First-principles data

GaInPSb in Pm by rev-vdW-DF2 → volume 27.6 Å³ per atom
RuNb2TiN4 in P-3m1 by DFT (r2SCAN) → volume 10.3 Å³ per atom
Heusler AlCo2Ta, -2.25% uniaxial deformation along [110] by hybrid DFT (HSE06) → volume 12.9 Å³ per atom
PdCuV6 in Pm-3 by SevenNet-0 (machine-learned potential) → volume 13.6 Å³ per atom
Ba4BiTe2Br in I4/mmm by AM05 → volume 42.4 Å³ per atom
Cd5Ba in P6/mmm by PET-OMat-S (machine-learned potential) → volume 27.3 Å³ per atom
Ga2CuV in P4/mmm by r2SCAN+D3(BJ)-ATM → volume 13.2 Å³ per atom
AlGaO3 in Pmn21 by DFT (r2SCAN) → volume 14.0 Å³ per atom
AlGaAgNi in F-43m by GAM → volume 14.5 Å³ per atom
Al4MgSr in P6/mmm, -2% uniaxial deformation along [11-20] by SCAN → volume 22.1 Å³ per atom
Cd2Zn2SeTe3 in P-4m2 by DFT (r2SCAN) → volume 30.1 Å³ per atom
AgIn2 in R-3m by OFR2 → volume 22.4 Å³ per atom; vs measured: AgIn2 (I4/mcm): volume 22.17 Å³/atom (diffraction)
Ca3Si5 in P-62m by r2SCAN+D3(BJ) → volume 22.0 Å³ per atom
Ca4Si2Se7S in Pm, -0.8% biaxial strain parallel to (100) by DFT (PBEsol) → volume 24.4 Å³ per atom
Y2S2Se in Immm by hybrid DFT (HSE06) → volume 27.6 Å³ per atom
Zn3BeTe4 in R3m by PET-OMAD-S (machine-learned potential) → volume 26.5 Å³ per atom
Al5N2P3 in R3m, -0.8% uniaxial strain along [11-20] by PET-OMAD-S (machine-learned potential) → volume 16.0 Å³ per atom
HfTi2Ru3Al6 in Imm2 by hybrid DFT (HSE06) → volume 14.6 Å³ per atom
ReMn2CrTa2 in C2/m by DFT (r2SCAN) (remark: doubtful) → volume 14.5 Å³ per atom
In2GaAl2N5 in R3m, -1% uniaxial strain along [1-100] by DFT (PBEsol) → volume 12.5 Å³ per atom
LiMoTa2 in P4/mmm by optB88-vdW → volume 16.2 Å³ per atom
Pb3Mg2S5 in R-3m, -1% uniaxial deformation along [1-100] by PBEsol0 → volume 22.1 Å³ per atom
zinc-blende BeS in F-43m, +1% biaxial strain in the (111) plane by DFT (PBEsol) → volume 14.4 Å³ per atom
2H-tungsten(IV) selenide, -3% uniaxial deformation along [0001] by PET-OMAD-S+D3(BJ) (machine-learned potential) → volume 18.4 Å³ per atom; vs measured: unstrained WSe2 (P63/mmc): volume 20.26 Å³/atom (diffraction)